Computed values

Mg2SiO4 (space group Cmc21), at 5 GPa
functional: r²SCAN
remark: without LO-TO splitting
highest zone-center phonon: 920 cm-1
lab value: Mg2SiO4 (Fd-3m) at ambient pressure: highest zone-centre phonon 834 cm⁻¹ (Raman)

BiSb3P4Te4 (space group P1, no. 1)
functional: rVV10
remark: without LO-TO splitting
highest zone-center phonon: 378 cm-1

MgCdZn2Te4 (space group R3m, no. 160)
functional: PBEsol
remark: without LO-TO splitting
highest zone-center phonon: 275 cm-1

Cd3HgZn2Te6 (space group P3m1, no. 156), at 1.5 GPa
functional: Stillinger-Weber (force field)
remark: without LO-TO splitting
highest zone-center phonon: 271 cm-1

In6P5As (space group C222)
functional: PET-MAD-S 1.6 (machine-learned potential)
remark: without LO-TO splitting
highest zone-center phonon: 324 cm-1

Mg2Zn2HfSnO8 (space group C2/m, no. 12)
functional: r²SCAN
remark: without LO-TO splitting
highest zone-center phonon: 687 cm-1

Pd2Ni4ZnCd5 (space group I4/mmm, no. 139), at 4.5 GPa
functional: PBEsol
remark: without LO-TO splitting
highest zone-center phonon: 250 cm-1

ZnRhF6 (space group R-3, no. 148), +1.6% biaxial strain in the (0001) plane
functional: SevenNet-0 (machine-learned potential)
remark: without LO-TO splitting
highest zone-center phonon: 586 cm-1

Mg2AuIn (space group Cmmm, no. 65)
functional: PET-OMat-S (machine-learned potential)
remark: without LO-TO splitting
highest zone-center phonon: 280 cm-1

Cs2K2Cd4AsP3 (space group Cm, no. 8)
functional: HSE06
remark: without LO-TO splitting
highest zone-center phonon: 297 cm-1

zinc germanate (space group I-42m, no. 121), on the lattice of Zn2SiO4
functional: PET-OMat-S (machine-learned potential)
remark: without LO-TO splitting
highest zone-center phonon: 724 cm-1
lab value: unstrained Zn2GeO4 (R-3): highest zone-centre phonon 802 cm⁻¹ (micro-Raman)

Mg4Sn3GeP8 (space group P1)
functional: PBEsol
remark: without LO-TO splitting
highest zone-center phonon: 367 cm-1

rhombohedral graphite (C) (space group R-3m), -1% uniaxial strain along [11-20]
functional: GFN1-xTB (tight binding)
remark: without LO-TO splitting
highest zone-center phonon: 1531 cm-1
lab value: unstrained C (diamond, Fd-3m): highest zone-centre phonon 1332 cm⁻¹ (single crystal, T2g, Raman)

GaInAsBi (space group P3m1, no. 156), on the lattice of GaInAsSb
functional: PET-OMat-S (machine-learned potential)
remark: without LO-TO splitting
highest zone-center phonon: 247 cm-1

Ga3Ge (space group Fm-3m, no. 225)
functional: PBEsol
remark: without LO-TO splitting
highest zone-center phonon: 116 cm-1

Mn2Co3Al (space group Cmmm, no. 65), +2.25% biaxial strain in the (100) plane, other dimensions held
functional: MACE-MPA-0 (machine-learned potential)
remark: without LO-TO splitting
highest zone-center phonon: 340 cm-1

SrMgCu2Zn2 (space group P-3m1, no. 164)
functional: r²SCAN
remark: without LO-TO splitting
highest zone-center phonon: 258 cm-1

TiMo3S5Te3 (space group P3m1, no. 156)
functional: HSE06+D3(BJ)
remark: without LO-TO splitting
highest zone-center phonon: 473 cm-1

BaRh3B2 (space group P6/mmm)
functional: SevenNet-0 (machine-learned potential)
remark: without LO-TO splitting
highest zone-center phonon: 446 cm-1

V10InGa (space group C2/m, no. 12), +2% biaxial strain in the (100) plane
functional: r²SCAN
remark: without LO-TO splitting
highest zone-center phonon: 334 cm-1

L12 FePd3 (space group Pm-3m, no. 221), at 5 GPa
functional: r²SCAN
remark: without LO-TO splitting
highest zone-center phonon: 232 cm-1

TlBiTe2 (space group R3m)
functional: PET-OMat-S (machine-learned potential)
remark: without LO-TO splitting
highest zone-center phonon: 113 cm-1

TiIn3 (space group I4/mmm, no. 139)
functional: MACE-MPA-0 (machine-learned potential)
remark: without LO-TO splitting
highest zone-center phonon: 160 cm-1

AlB4N3P2 (space group R3m, no. 160)
functional: PET-OMAD-S (machine-learned potential)
remark: without LO-TO splitting
highest zone-center phonon: 1100 cm-1